According to r2SCAN, RhNiPt2Al4 (Imm2) has a length of lattice vector b of 5.963 Å, a ρ_calc of 10.15 g/cm³, an average nearest-neighbour interatomic distance of 2.567 Å, a shortest Al nearest-neighbour distance of 2.533 Å and a maximum first-shell Al–neighbour separation r_max of 3.134 Å. According to PBEsol, MgCe2FeO6 (C2/m) (at 6 GPa) has a length of lattice vector b of 5.374 Å, a unit-cell edge length c of 5.431 Å, a ρ_calc of 6.774 g/cm³, an average nearest-neighbour interatomic distance of 2.019 Å and a mean bond length between the Ce site and its 5 nearest neighbours of 2.284 Å. At the r2SCAN+rVV10 level, NiN4H6O4 (C2/m) shows a length of lattice vector b of 8.658 Å, a ρ_calc of 2.287 g/cm³, an average nearest-neighbour interatomic distance of 1.170 Å, a conventional-cell β of 99.86 °, a shortest Ni nearest-neighbour distance of 1.884 Å and a maximum first-shell Ni–neighbour separation r_max of 1.892 Å. At the HSE06+D3 level, CO2 (Pnma) shows a length of lattice vector b of 5.291 Å, a unit-cell edge length c of 3.783 Å, a ρ_calc of 1.590 g/cm³, an average nearest-neighbour interatomic distance of 1.162 Å, a shortest O nearest-neighbour distance of 1.162 Å and a maximum first-shell O–neighbour separation r_max of 1.163 Å. In the lab, CO2 (solid, Pa-3) shows a density of 1.568 g/cm³ (solid). At the r2SCAN level, CoPt2Ni3 (Pmmm) (at 4 GPa) (remark: doubtful: two programs disagree under PBEsol) shows a length of lattice vector b of 3.532 Å. According to PBEsol, Ca2Zn4AlSn3 (C222) has a length of lattice vector b of 11.44 Å, a ρ_calc of 5.573 g/cm³ and an average nearest-neighbour interatomic distance of 2.688 Å. At the r2SCAN+D3(BJ) level, C14H20MnN2O10 (P-1) (remark: doubtful: two programs disagree under rVV10) shows a length of lattice vector b of 8.612 Å. Measurements on it find a = 5.419, b = 9.05, c = 10.044 Å (single crystal, 295 K, single-crystal diffraction, on the paper's own axes). According to r2SCAN+D3(BJ), AgAuCl4 (C2/m) (remark: doubtful: two programs disagree under rev-vdW-DF2) has a length of lattice vector b of 6.405 Å.